Simulation summary

* SnCSi$_6$ [#111], +1.5% [001] uniaxial strain: B3LYP (remark: doubtful: the k-points may have missed a band edge, or a crossing of bands) calculated smallest direct gap 0.789 eV
* AlB$_3$N$_4$ [#160]: LAK mean electron effective mass 0.48 m_e
* Sn$_2$TiS$_5$Se [#156]: GLLB-SC mean electron effective mass 1.01 m_e
* ScGa$_3$Al$_2$N$_6$ [#156]: r2SCAN volume 11.5 Å³/atom
* NbS$_2$, atomically thin sheet, under an in-plane biaxial strain of +3%: r2SCAN density of states within about 0.2 eV of the Fermi level 0.648 states/eV per atom
* SnSiO$_4$ [#31], (001) in-plane biaxial strain of +1%, no out-of-plane cell relaxation: HSE06@PBE calculated smallest direct gap 3.288 eV
* InGa2As3 [Imm2], +1.5% uniaxial strain along [001]: PBE volume 25.7 Å³/atom
* Sn$_2$GeSiO$_8$ [#35]: MACE-MPA-0 (machine-learned potential) (remark: without LO-TO splitting) highest zone-center phonon frequency 800 cm-1
* Sr3CdPtO6 [R-3c]: HSE06@PBE calculated smallest direct gap 3.657 eV
* zinc-blende CdTe [#216], -0.8% [001] uniaxial strain: PW91 (remark: without LO-TO splitting) highest zone-center phonon frequency 144 cm-1; vs lab value: unstrained CdTe (F-43m): highest zone-centre phonon = 141 cm⁻¹ (Raman scattering)
* PbSe, atomically thin sheet: PBEsol mean distance to the nearest neighbour 2.794 Å, height between the outermost atoms 2.843 Å, lattice constant a 4.327 Å, mean distance from the Pb site to its 5 nearest neighbours 3.007 Å
* VZnLiO4 [P4122, #91]: PBE+U net magnetic moment 0.00 μB/atom
* YMn2Ge2C [No. 123]: MACE-MPA-0 (machine-learned potential) lowest optical phonon at the zone centre (negative if imaginary) -82.13 cm⁻¹
* FePt2Co [P4/mmm]: PET-OMat-S (machine-learned potential) lowest optical phonon at the zone centre (negative if imaginary) 107.1 cm⁻¹
* PbHfO$_3$ [#99]: PBE+rVV10L volume 14.3 Å³/atom; vs lab value: PbHfO3 (Pbam): volume = 14.12 Å³/atom (diffraction)
* La$_2$Pd$_3$IrSi$_4$ [#99]: PBE density of states within about 0.2 eV of the Fermi level 0.556 states/eV per atom
* AlV2O4 [Fd-3m], started as Fd-3m: HSE06 net magnetic moment 0.71 μB/atom
* zinc-blende TiC: PBE calculated smallest direct gap 0.450 eV
* Sc$_4$AlN$_5$ [#71], biaxially strained by +4.5% in the (001) plane: r2SCAN volume 11.6 Å³/atom
* Fe$_6$PdNi [#123], biaxially strained by -3% in the (001) plane: PBEsol net magnetic moment 2.09 μB/atom
* BiSb [#186]: PBEsol (remark: doubtful) density of states within about 0.2 eV of the Fermi level 0.310 states/eV per atom, mean Fermi velocity 3.171 10⁵ m/s
* ZnS [P6222]: Stillinger-Weber (force field) (remark: doubtful: it relaxed to a cell whose proportions differ from the given one's by over 8%; without LO-TO splitting) highest zone-center phonon frequency 486 cm-1; vs lab value: ZnS (F-43m): highest zone-centre phonon = 277.5 cm⁻¹ (16 K, Raman scattering)
* Ga7AlP3As5 [Cm], -0.8% biaxial strain in the (001) plane: PET-OMAD-S+D3(BJ) (machine-learned potential) volume 20.9 Å³/atom
* Li$_2$GeS$_3$ [#36]: r2SCAN formation energy -1.05 eV/atom
* SiTe$_2$ [#72]: LDA volume 30.9 Å³/atom
* B2 RuZr [Pm-3m]: PBE formation energy -0.65 eV/atom; vs lab value: formation enthalpy = -137 kJ/mol (calorimetry)
* GeTiO3 [P4mm]: GW (G₀W₀@LDA) calculated band gap 3.29 eV
* Ba$_2$SrTi$_3$O$_9$ [#123], -3% [100] uniaxial strain: PBEsol calculated smallest direct gap 1.901 eV
* CoGaAl$_2$O$_6$ [#146]: PBE+U lattice constant a 4.875 Å, lattice constant c 13.24 Å
* W$_2$Mo$_2$Se$_5$Te$_3$ [#156], [11-20] axis strained by -3%, remaining dimensions unchanged: rev-vdW-DF2 calculated band gap 0.24 eV
* rutile (TiO$_2$): PBE formation energy -3.04 eV/atom; vs lab value: formation enthalpy = -945 kJ/mol, or -3.26 eV/atom (rutile, 298 K)
* GeSi7C8 [P3m1], -2.25% uniaxial strain along [0001]: PBE mean transverse strain 0.218 %